How well do first-principles methods describe SiO2 (C2/c)?

Volume: calculated: DFT (LDA) 12.79 Å³/atom; Tersoff (force field) 15.98 Å³/atom; DFT-r2SCAN 17.94 Å³/atom; optB88-vdW 13.56 Å³/atom; AM05 15.78 Å³/atom; DFT-PBEsol 15.11 Å³/atom; PET-OMat-S (machine-learned potential) 15.44 Å³/atom; PET-OMAD-S+D3(BJ) (machine-learned potential) 13.87 Å³/atom; DFT-PBE 15.54 Å³/atom; MACE-MPA-0+D3(BJ) (machine-learned potential) 14.12 Å³/atom; non-SCC DFTB (tight binding) 13.9 Å³/atom; PET-MAD-S 1.6 (machine-learned potential) 14.43 Å³/atom; Vashishta (force field) 14.28 Å³/atom; SevenNet-0 (machine-learned potential) 15.76 Å³/atom | measured: 17.22 Å³/atom (diffraction)